Simulation summary

When Hg3SSeTe (P3m1) is calculated with Stillinger-Weber (force field), the volume is 29 Å³ per atom.

When ordered Mn2RuSi0.25Ge0.75 (P-43m) is calculated with GGA-PBEsol (remark: doubtful), the volume is 12 Å³ per atom.

In the lab, PbTe (Fm-3m) shows a volume of 33.60 Å³/atom (diffraction). We ran CHGNet 0.3.0 (machine-learned potential) on rock-salt lead monotelluride and found that its volume is 36 Å³ per atom.

When ordered GeSn1.5Si0.5N4 (Cm) is calculated with GGA-PBE, the volume is 12 Å³ per atom.